{"formula": "tantalum tungsten boride (TaW2B6)", "sg": "R-3m", "case": "under uniaxial strain of -1.5% in the [11-20] direction", "xc": "PET-OMAD-S (machine-learned potential)", "volume [Å³/atom]": 8.8}
{"formula": "MgPb2S2Se", "sg": "I4/mmm", "case": "at 8 GPa", "xc": "DFT-LDA", "volume [Å³/atom]": 21.1}
{"formula": "ordered Hf0.5Zr0.5Pd2", "sg": "F-43m", "xc": "MACE-MPA-0 (machine-learned potential)", "volume [Å³/atom]": 17.4}
{"formula": "Mg-Pt-Sn compound MgPt2Sn", "sg": "I4/mmm", "xc": "MACE-MPA-0 (machine-learned potential)", "remark": "doubtful: it relaxed to a cell whose proportions differ from the given one's by over 8%", "volume [Å³/atom]": 17.3}
{"formula": "PtSeSO8", "sg": "Cm", "case": "+0.8% biaxial strain in the (010) plane", "xc": "rVV10", "volume [Å³/atom]": 13.9}
{"formula": "Zr-Sc compound ZrSc", "sg": "Pmma", "case": "3/3 SL", "xc": "HISS", "volume [Å³/atom]": 24.5}
{"formula": "Ti2RhPtPb2", "sg": "P-6m2", "xc": "PET-OMat-S (machine-learned potential)", "volume [Å³/atom]": 18.6}
{"formula": "ZnAlGaSe2STe", "sg": "P1", "xc": "r2SCAN meta-GGA", "volume [Å³/atom]": 25.1}
{"formula": "barium lanthanum ruthenium oxide (Ba2LaRuO6)", "sg": "R-3", "case": "under uniaxial strain of +2% in the [11-20] direction", "xc": "r2SCAN meta-GGA", "remark": "not the ground state", "volume [Å³/atom]": 15.8, "measured": "unstrained Ba2LaRuO6 (P-1): volume 15.59 Å³/atom (diffraction)"}
{"formula": "AuCuGa2Te2Se2", "sg": "C2", "xc": "SOGGA", "volume [Å³/atom]": 25.0}
{"formula": "Y2PdAg", "sg": "P4/mmm", "case": "-1% biaxial strain in the (110) plane", "xc": "r2SCAN meta-GGA", "volume [Å³/atom]": 22.4}
{"formula": "rhodium boride (RhB)", "sg": "Immm", "xc": "r2SCAN meta-GGA", "volume [Å³/atom]": 10.7}
{"formula": "GaAl3P2Sb2", "sg": "P-4m2", "case": "under uniaxial strain of -1% in the [001] direction", "xc": "rev-vdW-DF2", "volume [Å³/atom]": 25.0}
{"formula": "Mg-Pt-Co compound MgPt2Co", "sg": "C2/m", "xc": "r2SCAN+rVV10", "volume [Å³/atom]": 14.2}
{"formula": "ordered PtSe0.25S0.75", "sg": "I-42m", "xc": "DFT (PBEsol)", "volume [Å³/atom]": 19.0}
{"formula": "indium zinc arsenide (InZnAs2)", "sg": "P2/m", "xc": "optB88-vdW", "volume [Å³/atom]": 22.8}
{"formula": "V-Mo-Pt-Ni compound VMoPtNi", "sg": "Pmmm", "xc": "SCAN", "volume [Å³/atom]": 13.2}
{"formula": "CdZn4Se2Te3", "sg": "R3m", "xc": "r2SCAN+D3(BJ)", "volume [Å³/atom]": 27.0}
{"formula": "CaOBr", "sg": "C2/m", "xc": "PET-MAD-S 1.6 (machine-learned potential)", "volume [Å³/atom]": 22.6}
{"formula": "Ba-Hg compound BaHg2", "sg": "Imma", "xc": "DFT (PBEsol)", "volume [Å³/atom]": 29.6}
{"formula": "CdSbO2I", "sg": "P21/m", "xc": "HSE06 hybrid DFT", "volume [Å³/atom]": 21.1}
{"formula": "wurtzite CdSe", "sg": "P63mc", "xc": "PET-MAD-S 1.6 (machine-learned potential)", "volume [Å³/atom]": 28.8, "measured": "volume 28.05 Å³/atom (diffraction)"}
{"formula": "Eu-Pt-Pd compound Eu4PtPd", "sg": "C2/m", "xc": "DFT (PBEsol)", "volume [Å³/atom]": 32.1}
{"formula": "Al-Sn compound Al6Sn5", "sg": "R-3c", "xc": "r2SCAN meta-GGA", "volume [Å³/atom]": 25.2}